Computed values

SnZnSb₂ (space group R3m), (11-20) facet, 4.4-Å-thick slab
functional: MACE-MPA-0 (machine-learned potential)
surface energy: 0.32 J m⁻²

Li₄H₈O₄I₂BrCl (space group Pm)
functional: PBEsol
electron effective mass: 0.36 m₀

ordered Ge₀.₄Si₀.₆ (space group R-3m), neutral Vac_{Ge} (site 2 of 2), calculated in a cell of 30 atoms
functional: PBEsol
mean radial shift ⟨Δr⟩ of the defect's first neighbours (negative if inward): -0.390 Å
maximum host-atom displacement Δr_max: 0.691 Å

MgCu2-type Fe₂Zr, Ta_{Zr}, Ta doping level: 12.5%
functional: PBEsol
a-axis length: 6.912 Å
mean dopant-site bond length (CN = 16): 2.877 Å
change in cell volume per atom: -1.011 %

rock-salt ScS (space group Fm-3m)
functional: BLYP
formation energy from the elements: -1.95 eV/atom
measured: formation enthalpy -413 kJ/mol (powder, 298 K, mass-loss Knudsen effusion)

Ir₃V (space group I4/mmm), Cu_{Ir} (site 2 of 2), 1 in every 24 substituted
functional: AM05
remark: doubtful: it includes the strain energy of another functional's geometry
energy of substitution: 0.71 eV

VNa₃O₄ (space group I-42m), neutral antisite vanadium on the sodium sublattice (site 1 of 2), +2.4% biaxial strain in the (001) plane, 32-atom supercell
functional: r2SCAN
total spin moment per cell: 4 μB
largest single-site spin moment (m_max): 1.677 μB

ordered Ga₀.₆Al₀.₄Sb, slab model of the (11-20) surface, parent-cubic {110} orientation, with a thickness of about 9 Å
functional: PW91
EA: 3.78 eV

CsH₂PO₄ (space group P2₁/m), neutral Oᵢ, calculated in a cell of 32 atoms
functional: rev-vdW-DF2
remark: doubtful: the cell's symmetry or starting geometry may have kept it from a lower structure
largest single-site spin moment (m_max): 1.269 μB

Nb₂MoTaHfC₅ (space group Imm2)
functional: LDA (VWN)
remark: doubtful: it includes the strain energy of another functional's geometry
enthalpy of mixing ΔH_mix from the Imm2 end members HfTa₂Nb₂C₅ and HfMo₂Nb₂C₅: -1.283 meV per atom

Mo2SeS3 (space group Cm), sheet, 2 layers
functional: PBE0@PBE
remark: doubtful
ionisation energy: 5.44 eV

GaIn₂N₃ (space group C2/m), neutral Vac_{Ga}, in-plane biaxial strain of +2.25%, (10-10) orientation (pseudocubic {211}), 24-atom simulation cell
functional: PBE
remark: doubtful: the moment doesn't fit the electron count, so bands are partly filled on this k-mesh
total spin moment per cell: 2.038 μB
largest single-site spin moment (m_max): 0.320 μB